Calculated properties

r²SCAN gives Ta2NbC3 in Cmmm a density of states within about 0.4 eV of the Fermi level of 0.302 states/eV per atom and an energy relative to the Cmcm order of 0.326 meV/atom.

Measurements on C10H14MgN4O8 (P-1) at ambient pressure find a volume of 9.69 Å³/atom (293 K, diffraction). PET-MAD-S 1.6+D3(BJ) (machine-learned potential) predicts that C₁₀H₁₄MgN₄O₈ in P-1 (external pressure of 1 GPa) has a volume of 8.6 Å³/atom.

PBEsol+DMFT gives Cr7 Pb1 in I4/mmm a largest lasting moment of a d shell in the paramagnet of 0.655 μB, a largest instantaneous moment of a d shell of 2.153 μB and a mass enhancement of the quasiparticles of 1.505.

OFR2 predicts that C₃H₅NO₂ in P-1 has a calculated band gap of 5.43 eV.